DFT results

The (100) facet of Cu2InFeSe4 (I-42m) (11.3 Å film) was studied in DFT (r2SCAN), where its magnetic moment per atom equals 0.5 μ_B/atom.
Within hybrid DFT (HSE06), a 2D sheet of cobalt(II) fluorosulfate (CoS2O6F2) (P-3) (1 layer) is found to have a magnetic moment per atom of 0.3 μ_B/atom.
Within DFT-LDA, UAsS (I4/mmm) is found to have a magnetic moment per atom of 0.6 μ_B/atom. Experiment gives UAsS (P4/nmm) a saturation moment per atom of 0.39 μB (4.2 K, spontaneous moment from easy-axis magnetisation).
Within hybrid DFT (HSE06), the (001) facet of Ni2Cu (C2/c) (8.1 Å film) (remark: doubtful: the cells may be in different spin or electronic states, so their differences needn't come from the stated change) is found to have a magnetic moment per atom of 0.6 μ_B/atom.
The (100) facet of MgMnSi (P4/nmm) (9.5 Å film) was studied in HSEsol (remark: doubtful: the result may owe much to the strain of another method's geometry), where its magnetic moment per atom equals 1.2 μ_B/atom.
Within hybrid DFT (HSE06), the (11-20) facet of PdNiF2 (R-3m) (8.6 Å film) is found to have a magnetic moment per atom of 0.5 μ_B/atom.
Within DFT (PBEsol), the (11-20) facet of BaNi3 (R-3m) (6.1 Å film) is found to have a magnetic moment per atom of 0.3 μ_B/atom.
The (11-20) surface of NaCrSe2 (R3m) (9.3 Å film) was studied in rMS-RPBEl, where its magnetic moment per atom equals 0.8 μ_B/atom.
Within rev-vdW-DF2, Mn3FeSe4F4 (P3m1) is found to have a magnetic moment per atom of 1.2 μ_B/atom.
Within DFT-LDA, FeNiZn2 (P4/mmm) is found to have a magnetic moment per atom of 0.6 μ_B/atom.
The (10-10) facet of GdCuCd (P-62m) (6.4 Å film) was studied in HSE03, where its magnetic moment per atom equals 2.7 μ_B/atom.
CrMnNi4 (Amm2) was studied in BEEF-vdW (remark: doubtful), where its magnetic moment per atom equals 0.3 μ_B/atom.